{"compound": "cesium rubidium gold phosphide Cs₃RbAu₂P₂", "space_group": "Pm", "system": "-1.5% (001) biaxial strain", "method": "r²SCAN", "lowest zone-center optical phonon frequency (negative if imaginary) [cm⁻¹]": 35.39}
{"compound": "Ba3Sr4O7", "space_group": "Immm", "system": "-2.4% uniaxial strain along [001]", "method": "r²SCAN", "static εr": 44.0}
{"compound": "scandium gallium nitride Sc₄Ga₃N₇", "space_group": "R3m", "method": "r²SCAN", "average volume per atom [Å3/atom]": 10.5}
{"compound": "barium neodymium nitride BaNdN", "space_group": "P4/nmm", "method": "HSE06", "maximum site-projected spin moment [Bohr magnetons]": 3.007}
{"compound": "S", "space_group": "Cmme", "system": "P = 2 GPa", "method": "rev-vdW-DF2", "remark": "without LO-TO splitting", "highest Γ-point phonon frequency [cm⁻¹]": 716, "experiment": "S (orthorhombic (rhombic), Fddd) at ambient pressure: highest zone-centre phonon = 473 cm⁻¹ (polycrystal, 300 K, Raman-active Ag internal mode, Raman scattering)"}
{"compound": "SrCuSi", "space_group": "P63/mmc", "method": "PET-OMat-S (machine-learned potential)", "lowest zone-center optical phonon frequency (negative if imaginary) [cm⁻¹]": 77.09}
{"compound": "barium strontium antimonide BaSr₂Sb₂", "space_group": "P3̄m1", "method": "GLLB-SC", "conduction-band effective mass [mₑ]": 0.64}
{"compound": "scandium gallium copper oxide ScGa₂Cu₃O₆", "space_group": "C2/m", "method": "GGA-PBEsol", "remark": "doubtful: it relaxed to a cell whose proportions differ from the given one's by over 8%", "average volume per atom [Å3/atom]": 11.5}
{"compound": "S₂SeZn₃", "space_group": "R3m", "system": "+3% (0001) biaxial strain", "method": "GGA-PBEsol", "theoretical band gap [eV]": 1.52}
{"compound": "lanthanum yttrium ruthenium silicide LaYRu₂Si₂", "space_group": "P4mm", "method": "r²SCAN", "average volume per atom [Å3/atom]": 20.5}
{"compound": "europium manganese phosphide EuMn₂P₂", "space_group": "P3̄m1", "method": "HSE06", "theoretical band gap [eV]": 0.00, "experiment": "EuMn2P2 (trigonal CaAl2Si2-type, P-3m1): band gap = 0.68 eV (single crystal, 300 K, FTIR transmission)"}
{"compound": "Hg₃SSeTe", "space_group": "Cm", "method": "SevenNet-0 (machine-learned potential)", "formation energy per atom [eV atom⁻¹]": -0.17}
{"compound": "Rb2CaMgF6", "space_group": "Fm-3m", "method": "LDA", "remark": "doubtful", "hole effective mass (harmonic mean over directions) [mₑ]": 2.942}
{"compound": "BiI₂O₂Y", "space_group": "P4mm", "system": "+3% biaxial (001) strain at constant perpendicular cell length", "method": "rVV10", "remark": "without LO-TO splitting", "highest Γ-point phonon frequency [cm⁻¹]": 421}
{"compound": "As₄BeCdGe₂", "space_group": "I4̄", "method": "r²SCAN", "formation energy per atom [eV atom⁻¹]": -0.16}
{"compound": "Ta-Ru compound Ta₄Ru₃", "space_group": "P6/mmm", "method": "r²SCAN", "DOS within ~0.2 eV of EF [states/eV per atom]": 1.399}
{"compound": "Hf-Al compound Hf₅Al", "space_group": "Cmmm", "method": "PET-MAD-S 1.6 (machine-learned potential)", "formation energy per atom [eV atom⁻¹]": -0.12}
{"compound": "CrB-type BTa", "system": "+0.75% uniaxial strain parallel to [001]", "method": "rSCAN", "DOS within ~0.2 eV of EF [states/eV per atom]": 0.201, "average vF [10⁵ m/s]": 6.685}
{"compound": "PdPtTe10", "space_group": "P-1", "method": "PET-OMat-S (machine-learned potential)", "G_Hill [GPa]": 13.02, "Young's modulus (Voigt–Reuss–Hill average) [GPa]": 34.98, "highest Γ-point phonon frequency of the simulation cell [cm⁻¹]": 159.8, "ν (Hill average)": 0.344, "polycrystalline longitudinal sound velocity [km s⁻¹]": 2.736, "transverse acoustic velocity vT in polycrystalline form [km s⁻¹]": 1.335}
{"compound": "Y-Pd-Ag compound Y₂PdAg", "space_group": "P4/mmm", "system": "-1% (110) biaxial strain", "method": "r²SCAN", "strain energy [meV per atom]": 1.629, "mean biaxial stress (tension positive) [GPa]": -1.197}
{"compound": "titanium tungsten chromium carbide TiWCrC₃", "space_group": "P3m1", "system": "at the lattice parameters of TiWTaC₃", "method": "r2SCAN+rVV10", "magnetization M [Bohr magnetons per atom]": 0.39}
{"compound": "sodium lithium fluoride NaLi₂F₃", "space_group": "I4/mmm", "method": "r²SCAN", "average volume per atom [Å3/atom]": 10.4}
{"compound": "CsKAg2O4", "space_group": "C2", "system": "-3% biaxial strain in the (001) plane", "method": "r²SCAN", "lowest zone-center optical phonon frequency (negative if imaginary) [cm⁻¹]": 55.17, "direction-averaged optical dielectric constant": 3.829, "n_avg (long-wavelength limit, mean over directions)": 1.957}
{"compound": "Al₂As₂Cs₂S", "space_group": "C2/m", "method": "PET-OMat-S (machine-learned potential)", "lowest zone-center optical phonon frequency (negative if imaginary) [cm⁻¹]": 40.59}